DFT results

Compound; Symmetry; Case; experiment; Functional; Remark; Result
baddeleyite-type TiO2; -; +2% uniaxial strain along [010]; unstrained TiO2 (P21/c): volume = 8.68 Å³/atom (diffraction); HSE; -; mean atomic volume 9.7 A^3/atom
BiGa2AlN4; I-4; -; -; r²SCAN; -; directional harmonic mean hole mass ⟨1/m_h*⟩⁻¹ 1.194 m0
C18H10Cl2O2S2; P-1; -3.6% uniaxial strain along [100], other dimensions held; unstrained C18H10Cl2O2S2 (P-1): optical gap = 2.08 eV (295 K, optical spectroscopy); rVV10; -; computed band gap 1.18 eV
ScBiO4; Cmmm; at 6 GPa; -; PET-MAD-S 1.6 (machine-learned potential); -; mean atomic volume 12.4 A^3/atom
PbCO3; Pmmn; -; PbCO3 (Pnma): volume = 13.54 Å³/atom (diffraction); rev-vdW-DF2; -; mean atomic volume 12.4 A^3/atom
Al5P2Sb3; Imm2; -; -; MACE-MPA-0 (machine-learned potential); -; θ_D^el 325.7 K
InGa2P2Sb; Imm2; +1% biaxial strain in the (010) plane; -; r²SCAN; -; computed band gap 0.31 eV
LuPt5; P6/mmm; -; -; GGA-PBEsol; -; mean atomic volume 17.5 A^3/atom
MoReS4; P21/m; -; -; PET-OMAD-S (machine-learned potential); doubtful: it includes the strain energy of another functional's geometry; ΔH_f -0.67 eV/atom
KLiMg3O4; Cm; -; -; MACE-MPA-0+D3(BJ) (machine-learned potential); -; minimum optical phonon frequency ω_min at the Γ point (imaginary modes negative) 88.61 cm⁻¹
Al3PtCu4; P2/m; -; -; r²SCAN; -; density of electronic states g(E) within roughly 0.2 eV on either side of the Fermi level 0.274 states/eV per atom
CrTi2HfC2N2; Cm; Cm order with 58% unlike pairs; -; r²SCAN; -; "lattice parameter a 10.14 angstrom; cell parameter along the b axis 3.091 angstrom; c lattice constant 10.66 angstrom; mass density 7.651 g/cm³; mean nearest-neighbour distance 2.112 angstrom"
HfTiS2Se2; P-3m1; +1% biaxial strain in the (0001) plane, other dimensions held; -; LDA; -; computed band gap 0.00 eV
Ni3ZnO7; R-3; -1% biaxial strain in the (0001) plane; -; GGA-PBEsol; -; mean atomic volume 9.9 A^3/atom
Ru3Ge; Fm-3m; -; -; SCAN+rVV10; -; "density of electronic states g(E) within roughly 0.2 eV on either side of the Fermi level 0.947 states/eV per atom; average band velocity magnitude at E_F 2.807 10⁵ m/s; spin polarization around the Fermi energy 22.42 %; maximum local spin moment 1.581 μ_B"
Fe4IrCoSi2; P-4m2; -; -; r²SCAN; -; ΔH_f -0.34 eV/atom
PbCu2O3; Cmmm; -; -; MACE-MPA-0 (machine-learned potential); -; "Voigt–Reuss–Hill shear modulus 26.93 GPa; aggregate Young's modulus Y (VRH) 72.75 GPa; Poisson's ratio (Voigt–Reuss–Hill average) 0.351; longitudinal wave velocity of the polycrystalline aggregate 3.976 km s⁻¹; speed of sound (shear waves, polycrystal) 1.906 km s⁻¹; θ_D^el 263.0 K"
CsIF6; R-3m; -; -; GGA-PBEsol; doubtful: two programs disagree under PBEsol; "strong-absorption onset (α = 10 μm⁻¹) 3.898 eV; optical constant n at 193 nm 1.507; imaginary part of the refractive index at 193 nm 0.582"
Sc6As4TeS; C2/m; -1% uniaxial strain along [001]; -; HSEsol; -; density of electronic states g(E) within roughly 0.4 eV on either side of the Fermi level 0.280 states/eV per atom
MnSn2O2Cl2; C2/m; spins up-up-down; -; LDA; -; net magnetic moment μ 0.24 Bohr magnetons per atom
Zr2Pt2GaBi; I-42d; +2% biaxial strain in the (110) plane; -; HSE; -; relative change in the (110) interplanar spacing -1.646 %
Ta3B4; Immm; +1.2% biaxial strain in the (001) plane; unstrained Ta3B4 (Immm): volume = 10.30 Å³/atom (diffraction); r²SCAN; -; mean atomic volume 10.5 A^3/atom
Hf4Nb4Mo; I4/mmm; +2.4% uniaxial strain along [100]; -; optPBE-vdW; -; density of electronic states g(E) within roughly 0.2 eV on either side of the Fermi level 1.477 states/eV per atom
Ba2UP2O10; C2/m; +2.25% biaxial strain in the (100) plane; Ba2UP2O10 (C2/m): a = 12.602, b = 5.388, c = 6.953 Å (293 K, X-ray diffraction, on the paper's own axes); HSE; -; "lattice parameter a 12.45 angstrom; cell parameter along the b axis 5.627 angstrom; c lattice constant 7.201 angstrom; mass density 4.969 g/cm³; mean nearest-neighbour distance 1.726 angstrom; minimum distance from Ba to its nearest neighbors 2.620 angstrom"
AgTePSe; R3m; -; -; LDA; doubtful: the gap is so narrow that the bands may be inverted; directional harmonic mean hole mass ⟨1/m_h*⟩⁻¹ 0.054 m0
NbNi; P4/mmm; on the lattice of NbPd; -; r²SCAN; -; computed band gap 0.00 eV
Ba2PtCuSb2; P-6m2; -; -; LDA; -; computed band gap 0.00 eV
MoSe3; P6_322; -; -; r²SCAN; doubtful: the cell's symmetry or starting geometry may have kept it from a lower structure; mean first-shell distance at the Se site 2.480 angstrom
CoPtAs; P4/nmm; -; -; r²SCAN; -; mean atomic volume 13.8 A^3/atom
GeMg4O5; I4/mmm; at 15 GPa; -; r²SCAN; -; "optical constant n at 589 nm 1.985; optical constant n at 193 nm 1.994; imaginary part of the refractive index at 193 nm 0.303"
Hf2MnFeIr2Al2; P-4m2; -; -; PET-OMat-S (machine-learned potential); -; compression modulus 189 GPa
Fe3PtPd2Ni2; Amm2; -; -; EAM (force field); -; compression modulus 154 GPa